DFT results

According to DFT-PBEsol, Ag2CoBi intermetallic in Fm-3m, cubic has a theoretical band-gap energy of 0.00 eV.
At the DFT-r2SCAN level, orthorhombic ZnSiN2 (+1.5% uniaxial strain parallel to [100]) shows a unit-cell edge length a of 5.316 Å, a lattice parameter b of 6.224 Å, a lattice parameter c of 5.016 Å, a volumetric mass density of 4.861 g/cm³, a mean NN distance of 1.815 Å and a smallest first-neighbour distance of nitrogen of 1.736 Å. Measurements on ZnSiN2 (Pna21) find a = 5.246, b = 6.28, c = 5.022 Å (powder XRD, on the paper's own axes).